DFT results

Ga₄InSb₅(112̄0) slab (space group R3m), film 8.8 angstroms in thickness by PBE+D3 → ionization potential 4.5 eV
chalcopyrite zinc germanium phosphide(110) slab (space group I4̄2d), film 7.8 angstroms in thickness by PBE → electron affinity 4.6 eV [experiment: ZnGeP2 (I-42d): electron affinity 3.58 eV]
Sc₂YN₃ (space group P3̄m1) by PBE → density of states within about 0.2 eV of the Fermi level 0.023 states/eV per atom
Zn₂CuNi(110) slab (space group Pmmm), film 4.2 angstroms in thickness by r²SCAN → work function 4.6 eV
Au (space group Im-3m), (110) surface, 9.3 Å film by EAM (force field) → surface energy 1.2 J/m² [experiment: Au (Fm-3m): mean surface energy 1.39 J/m² (at the melting point)]
YInAlN3 (space group P3m1), neutral Al vacancy, 24-atom cell, from the pure elements by LDA (remark: doubtful: it includes the strain energy of another functional's geometry) → defect formation energy 7.3 eV
vanadium phosphide, slab model of the (101̄0) surface, slab thickness of about 8 Å by WC → density of states within about 0.2 eV of the Fermi level 0.914 states/eV per atom
Ti₂BC (space group P2₁/m) by r²SCAN → volume 11 Å³ per atom
ZnHgTe₂(112̄0) slab (space group R3m), film 8.9 angstroms in thickness by LDA → electron affinity 3.9 eV
Hg₂STe (space group R3m), In substituting for Hg (next to 1 S and 3 Te), 1-in-14 replacement by PBEsol → substitution energy -0.5 eV
Ga₂SbAs (space group P4̄m2), neutral Sb antisite on the As site, 32 atoms per supercell, pure elements as reference by r²SCAN → defect formation energy 0.4 eV
AlGa₂Sb₃(010) slab (space group Imm2), film 19.5 angstroms in thickness by HSE06@PBE → electron affinity 3.8 eV
GaInNSb (space group P3m1), Sn substituting for Ga, 11.1% Sn substitution by PBEsol → density of states within about 0.4 eV of the Fermi level 0.241 states/eV per atom
iron palladium (space group R3̄m), Ag substituting for Pd, 6.25% Ag substitution by PBE → density of states within about 0.4 eV of the Fermi level 0.953 states/eV per atom, spin polarisation near the Fermi level -67.09 %, net spin moment of the cell 51.08 μB, largest spin moment on one atom 2.965 μB
LiCsTeO₄(100) slab (space group I4̄), film 6.0 angstroms in thickness by HSE06@PBE → ionization potential 7.7 eV
wolframite indium tantalate(010) slab, film 11.6 angstroms in thickness by HSE06 → theoretical band gap 4.8 eV
lautite (CuAsS) by LDA → density of states within about 0.4 eV of the Fermi level 0.101 states/eV per atom
GaIn₃P₄ (space group Amm2), As substituting for P (next to 2 Ga and 2 In), +2.25% biaxial strain in the (001) plane, 1/16 doping by r²SCAN+rVV10 (remark: doubtful: it includes the strain energy of another functional's geometry) → substitution energy -0.1 eV
beta-MgAgSb(100) slab (space group P4/nmm), film 4.5 angstroms in thickness by MACE-MPA-0 (machine-learned potential) → surface energy 0.4 J/m²
Al₂Cu₃Ni₃(112̄0) slab (space group R3̄m), film 8.1 angstroms in thickness by EAM (force field) → surface energy 1.4 J/m²
GeSi₃O₈ (space group Cmmm) by PBEsol → theoretical widest gap near the Fermi level 3.851 eV, theoretical gap between filled and empty levels 3.851 eV
TaNbVCN2 (space group Pm) by PBE (remark: doubtful: it includes the strain energy of another functional's geometry) → energy of mixing from TaNbVN3 and TaNbVC3 in the P-6 structure -27.26 meV/atom
HfTi₂CN₂ (space group P3m1) by PBE → density of states within about 0.4 eV of the Fermi level 0.360 states/eV per atom
Zn₃SnMg₂S₃Se₃ (space group P31m) by PBE+D3(BJ) → energy of formation -0.8 eV per atom
MoSi4C5 (space group P3m1), neutral Mo-on-Si antisite (site 2 of 4), 40-atom cell by GFN1-xTB (tight binding) → density of states within about 0.4 eV of the Fermi level 0.454 states/eV per atom
TiMoN2 (space group C2/m), W substituting for Mo (site 3 of 3), 1 in 8 by r²SCAN → substitution energy 0.4 eV
hcp yttrium (space group P6₃/mmc) by PBEsol → lattice constant a 3.594 Å, lattice constant c 5.589 Å, density 4.724 g/cm³, mean distance to the nearest neighbour 3.480 Å, shortest distance between two atoms 3.480 Å [experiment: a = 3.648, c = 5.732 Å (α, 298 K), density 4.47 g/cm³]
AlGa₅As₆ (space group P3m1), Pb substituting for Ga (site 5 of 5), 1-in-15 replacement by r²SCAN+rVV10 (remark: doubtful: it includes the strain energy of another functional's geometry) → substitution energy 1.9 eV
AsP (space group C2), sheet, 1 layer by PBE+rVV10L → theoretical band gap 0.6 eV [experiment: bulk AsP (alloy, Cmce): band gap 0.23 eV (FTIR absorption)]
GaAlIn₄As₂Sb₄ (space group Cm) by PET-OMat-S (machine-learned potential) → shear modulus (Hill average) 22.85 GPa, Young's modulus (Hill average) 58.24 GPa, highest zone-centre vibration of the computed cell 284.0 cm⁻¹, energy of mixing from In2AlAsSb2 and In2GaAsSb2 in the Imm2 structure 0.179 meV/atom
anticotunnite sodium sulfide(010) slab, film 6.5 angstroms in thickness by HSE06 → theoretical smallest direct gap 2.681 eV
Hg₄MgTe₅ (space group F222), Al substituting for Hg (site 1 of 2), 1-in-12 replacement by LDA (remark: doubtful: it includes the strain energy of another functional's geometry) → substitution energy -0.1 eV